crystal & space group & case & measured & functional & remark & result \\
\hline
MgAs2O6 & C2/m & - & - & r2SCAN+D3(BJ) & - & energy of formation -1.62 eV/atom \\
Au3AsTe4 & I-42m & - & - & r²SCAN & - & energy of formation 0.03 eV/atom \\
GaY4N5 & Imm2 & - & - & PET-OMat-S+D3(BJ) (machine-learned potential) & - & bulk modulus 116 GPa \\
SrB2HfO6 & R-3c & - & - & r²SCAN & - & density 5.232 g/cm³; mean distance to the nearest neighbour 1.564 Å; lattice constant a 5.018 Å; lattice constant c 33.51 Å; mean distance from the Sr site to its 6 nearest neighbours 2.575 Å \\
4H-ZnS & - & uniaxial strain ∥ [0001]: +0.8% & - & GGA-PBEsol & - & energy relative to the unstrained cell 0.423 meV/atom; uniaxial stress, positive in tension 0.972 GPa \\
CdAl4As4Se & R3m & - & - & GGA-PBEsol & - & energy of formation -0.46 eV/atom \\
Al6As5Sb & C222 & - & - & GGA-PBEsol & - & mean electron mass 0.20 m_e \\
ZnAl3 & I4/mmm & - & - & r²SCAN & - & density of states within about 0.2 eV of the Fermi level 0.350 states/eV per atom; mean Fermi velocity 14.82 10⁵ m/s; shear modulus (Hill average) 34.23 GPa; Young's modulus (Hill average) 91.09 GPa; elastic constant C11 131.6 GPa; elastic constant C12 73.82 GPa \\
NbWTe4 & P2/m & - & - & LDA & doubtful: it includes the strain energy of another functional's geometry & energy of formation -0.13 eV/atom \\
BaAu2SiSe2Te2 & C2 & - & - & HSE12s & without LO-TO splitting & top optical phonon 413 cm-1 \\
CaCdGe & P4/nmm & - & - & HSEsol & - & lowest optical phonon at the zone centre (negative if imaginary) 83.59 cm⁻¹ \\
CaGaAlTe4 & P4/nbm & - & - & MS1 & - & mean electron mass 0.25 m_e \\
As2Se3 & P-3m1 & - & As2Se3 (P21/c): formation enthalpy -85.9 kJ/mol (at 298 K, by fluorine combustion calorimetry) & MACE-MPA-0+D3(BJ) (machine-learned potential) & - & energy of formation -0.15 eV/atom \\
B11 TiCu & - & strained +4.5% in shear between [100] and [001] & - & EAM (force field) & without LO-TO splitting & top optical phonon 281 cm-1 \\
Hf2TiS3Se3 & P3m1 & - & - & r2SCAN+rVV10 & without LO-TO splitting & top optical phonon 331 cm-1 \\
BaPbBiTaO6 & Cm & - & - & GGA-PBEsol & - & volume 15.3 Å³/atom \\
La2Pd2GeAs & P-6m2 & - & - & PET-OMAD-S (machine-learned potential) & - & lowest optical phonon at the zone centre (negative if imaginary) -43.26 cm⁻¹ \\
YInAl2N4 & I-4 & - & - & HSE06 & - & calculated smallest direct gap 3.448 eV; shear modulus (Hill average) 64.94 GPa; Young's modulus (Hill average) 172.1 GPa; elastic constant C11 239.1 GPa; elastic constant C12 131.5 GPa; elastic constant C13 144.0 GPa \\
LiAgGa2Te4 & I-4 & ε = +3.6% along [110], all other strain components zero & - & GGA-PBEsol & - & energy relative to the unstrained cell 6.878 meV/atom; uniaxial stress, positive in tension 2.020 GPa \\
CaLa2Mg & P4/mmm & - & - & GGA-PBEsol & - & lowest optical phonon at the zone centre (negative if imaginary) 70.93 cm⁻¹; resistivity from phonons at 300 K (in the basal plane) 63.09 μΩ cm; resistivity from phonons at 300 K (along c) 72.95 μΩ cm; electron-phonon coupling constant λ 0.428; electrons' mean free path at 300 K 3.670 nm \\
SrCuO2 & Cmcm & - & - & GGA-PBEsol & doubtful & highest zone-centre vibration of the computed cell 554.0 cm⁻¹ \\
YZrIr2Al & I-4m2 & uniaxial strain ∥ [001]: -1.2% & - & r2SCAN+SOC & - & volume 19.8 Å³/atom \\
Na2SrSnS4 & I-42m & - & - & LDA+SOC & doubtful: it includes the strain energy of another functional's geometry & energy of formation -1.24 eV/atom \\
W2N & P63/mmc & biaxially strained by +1.5% in the (10-10) plane & - & LDA & - & volume 12.0 Å³/atom \\